IrNiSi$_2$, (010) thin film, thickness: approx. 12 Å, indexing: ordered cell, substitution: Pt for outermost Ir
functional: PBE
average nearest-neighbor distance: 2.342 Å
z$_{max}$ − z$_{min}$ of the atomic positions: 10.71 Å
separation between a replacement atom and the closest atom in the rest of the thin film: 2.357 Å

TaTiSi$_2$ [Cmmm, #65]
functional: PBEsol
density of states within about 0.2 eV of the Fermi energy: 0.559 states/eV per atom
avg. Fermi velocity v$_F$: 4.610 10⁵ m/s

orthorhombic NaO$_4$Cl, (001) surface plane, t$_{film}$ = 14.2 Å
functional: HSE06@PBE
E$_{vac}$ − E$_{CBM}$: 1.39 eV

In$_3$P$_2$Sb [P3m1, #156], (11$\bar{2}$0) surface plane, t$_{film}$ = 4.3 Å
functional: HSE06
computed smallest direct gap: 2.406 eV

InSi9C10 [Pm], close pair
functional: r2SCAN
remark: doubtful
computed maximum gap around the Fermi energy: 1.302 eV

wolframite-type ScTaO4 [P2/c]
functional: PBEsol
formation energy per atom: -3.38 eV/atom

GeSb$_2$Te$_4$ [R3m, #160]
functional: rev-vdW-DF2
mean atomic volume: 31.2 Å3/atom

CSi$_3$ [R3m, #160], (11$\bar{2}$0) surface plane, t$_{film}$ = 8.3 Å
functional: PET-OMAD-S (machine-learned potential)
γ$_{surf}$: 0.99 J/m^2

3R-CuInO$_2$
functional: PBE
mean atomic volume: 14.3 Å3/atom
experiment: volume = 13.60 Å³/atom (diffraction)

CaMg$_2$Sb$_2$ [P$\bar{3}$m1, #164]
functional: r2SCAN+rVV10
computed smallest direct gap: 1.892 eV

FeCoPd [I4mm]
functional: PBE
net spin moment: 1.63 μB per atom

zinc-blende TaC, (110) surface plane, t$_{film}$ = 13.6 Å
functional: PBEsol
work function φ: 4.16 eV
experiment: TaC (Fm-3m): work function = 3.8 eV

TaNbCN [P3m1, #156]
functional: MACE-MPA-0 (machine-learned potential)
single-crystal elastic constant C44: 61.23 GPa

PbTiO$_3$ [P$\bar{1}$, #2], Al atom occupying a Pb lattice site (AlPb), 1/8 substitution
functional: PBE
ΔE$_{sub}$: -1.68 eV

HfZr$_3$S$_2$Se$_4$Te$_2$, two-dimensional (2D) nanosheet
functional: HSEsol
remark: doubtful: it includes the strain energy of another functional's geometry
E$_{mix}$ (reference: Hf$_2$SSe$_2$Te and Zr$_2$SSe$_2$Te sheets of the same type): 0.124 meV/atom

MgCdZn$_2$S$_4$ [Cm, #8], (010) surface plane, t$_{film}$ = 9.8 Å
functional: r2SCAN
γ$_{surf}$: 0.49 J/m^2